crystal, symmetry, case, method, remark, result, experiment
FeMn5, #65, -, r²SCAN, -, "Poisson's ratio (Voigt–Reuss–Hill average) 0.258; speed of sound (longitudinal, polycrystalline) 4.979 km/s; polycrystalline shear wave velocity 2.845 km/s; elastic Debye temperature θD 382.8 K", -
Tl2Cu2ZrSe4, C2/m, -, PET-MAD-S 1.6 (machine-learned potential), -, V/N 24 A^3/atom, -
AlB2-type PuB2, P6/mmm, -, GGA-PBEsol, not the ground state, V/N 11 A^3/atom, volume 11.38 Å³/atom (diffraction)
InPbCsBr5Cl, #1, pressure: 1.5 GPa, HSE, -, effective mass of electrons 0.63 mₑ, -
NiPtCo2Ru4, #38, -, DFT-LDA, doubtful: it includes the strain energy of another functional's geometry, E_f 0.1 eV atom⁻¹, -
C4Br6, #12, -, r²SCAN, doubtful, effective mass of electrons 1.79 mₑ, -
SnNi4Nd, #65, -, PBEsol+DMFT, -, maximum PM-phase persistent d-shell moment 0.095 μB; maximum instantaneous local moment of a d shell 1.006 μB; effective mass enhancement 1.413, -
C5FeS5, #15, pressure: 4 GPa, rVV10, -, theoretical smallest valence-to-conduction band gap at the same k-point 1.513 eV, -
VTaHf2Ge2, #71, -, r²SCAN, -, E_f -0.7 eV atom⁻¹, -
In2Ge2S7, #227, -, HSE, -, theoretical band-gap energy 0.0 eV, -
DyCd3, #139, -, GGA-PBEsol, "doubtful: the cells may differ in a second way, such as a distortion that only some of them made, so their differences needn't come from the stated change", highest spin magnetic moment among all atomic sites 4.551 μB, -
CrP2Se6, #146, ε_biax = +1.5% in the (0001) plane, r2SCAN+rVV10, -, density of states N(E) averaged over approximately EF ± 0.2 eV 0.488 states/eV per atom; spin polarisation near the Fermi level 89.84 %; highest spin magnetic moment among all atomic sites 2.939 μB; strain energy 2.976 meV per atom; average in-plane stress (σxx + σyy)/2 (tensile > 0) 1.273 GPa, -
MnCs2F4, #139, -, MACE-MPA-0 (machine-learned potential), -, "G_VRH 15.25 GPa; aggregate Young's modulus Y (VRH) 39.80 GPa; Poisson's ratio (Voigt–Reuss–Hill average) 0.305; speed of sound (longitudinal, polycrystalline) 3.488 km/s; polycrystalline shear wave velocity 1.847 km/s; elastic Debye temperature θD 222.6 K", -
Nb2MnFeIr2Al2, P-4m2, +0.75% biaxial strain in the (001) plane, DFT-LDA, -, V/N 14 A^3/atom, -
NaCuS, Cmcm, -, MACE-MPA-0 (machine-learned potential), -, V/N 19 A^3/atom, -
NbVO4, #35, 120° spin-spiral state, LDA+U, -, total magnetic moment per atom 0.0 μB per atom, -